First-principles data

antifluorite K2O [Fm-3m] by revPBE -> V/N 24.1 Å³ per atom; vs experimental value: volume = 22.22 Å³/atom (diffraction)
smithsonite (ZnCO3) [R-3c] by HSE06+D3 -> V/N 9.3 Å³ per atom; vs experimental value: volume = 9.39 Å³/atom (diffraction)
marcasite-type OsSb$_{2}$ by B3LYP -> V/N 22.4 Å³ per atom; vs experimental value: volume = 20.95 Å³/atom (diffraction)
H1 K1 O1 [P2$_{1}$/c, no. 14] by AM05 -> V/N 13.7 Å³ per atom; vs experimental value: volume = 14.04 Å³/atom (diffraction)
C15 YAl$_{2}$ by LAK -> V/N 20.5 Å³ per atom
Na1 P2 S6 Sm1 [P2$_{1}$/c, no. 14] by r2SCAN -> V/N 22.3 Å³ per atom; vs experimental value: volume = 21.80 Å³/atom (diffraction)
Ag1 K2 S4 V1 [Fddd, no. 70] by SCAN -> V/N 25.8 Å³ per atom; vs experimental value: volume = 26.18 Å³/atom (diffraction)
double perovskite Ba$_{2}$MgWO$_{6}$ [Fm$\bar{3}$m, no. 225] by PBE -> V/N 13.7 Å³ per atom; vs experimental value: volume = 13.35 Å³/atom (diffraction)
Sb2 Sn1 Zn1 [I$\bar{4}$2d, no. 122] by HSEsol -> V/N 30.6 Å³ per atom
Eu1 Ge1 Li2 S4 [I$\bar{4}$2m, no. 121] by PBEsol -> V/N 19.6 Å³ per atom
Ba1 In2 O4 [P2$_{1}$/c, no. 14] by optB86b-vdW -> V/N 14.9 Å³ per atom; vs experimental value: volume = 14.68 Å³/atom (diffraction)
SrBi2Nb2O9 [Cmc21] by r2SCANh -> V/N 13.8 Å³ per atom; vs experimental value: volume = 13.53 Å³/atom (diffraction)
In1 Pd2 Ti1 [Fm$\bar{3}$m, no. 225] by SCAN -> V/N 16.2 Å³ per atom
A15 Nb3Pb [Pm-3n] by PBE -> V/N 19.4 Å³ per atom; vs experimental value: volume = 18.96 Å³/atom (diffraction)
Mn3 S12 Sb4 Sm2 [C2/m, no. 12] by PBE -> V/N 22.2 Å³ per atom; vs experimental value: volume = 22.05 Å³/atom (293 K, diffraction)
O11 Pb2 Se2 V2 [P$\bar{1}$, no. 2] by revPBE -> V/N 16.0 Å³ per atom; vs experimental value: volume = 14.04 Å³/atom (293 K, diffraction)
CuAu-I-type MnPt by r2SCAN0 -> V/N 15.1 Å³ per atom; vs experimental value: volume = 14.66 Å³/atom (diffraction)
Cl1 Na1 by PBEsol, at 300 K with vibrations, on the crystal relaxed again in that -> V/N 22.9 Å³ per atom; vs experimental value: volume = 21.99 Å³/atom (293 K, diffraction)
Co1 S2 [Pa$\bar{3}$, no. 205] by r2SCAN+rVV10 -> V/N 13.9 Å³ per atom; vs experimental value: volume = 14.16 Å³/atom (295 K, diffraction)
monoclinic Fe$_{4}$Al$_{13}$ by LAK -> V/N 14.6 Å³ per atom
Cu1 H1 [P6$_{3}$mc, no. 186] by B3LYP -> V/N 8.6 Å³ per atom; vs experimental value: volume = 8.36 Å³/atom (diffraction)
Fe2B2O5 [P-1] by LDA -> V/N 9.1 Å³ per atom
Ca1 O1 by revPBE+D3 -> V/N 13.7 Å³ per atom; vs experimental value: volume = 13.92 Å³/atom (298 K, diffraction)
BaTm2CuO5 [Pnma] by PBE0 -> V/N 13.2 Å³ per atom; vs experimental value: volume = 13.28 Å³/atom (diffraction)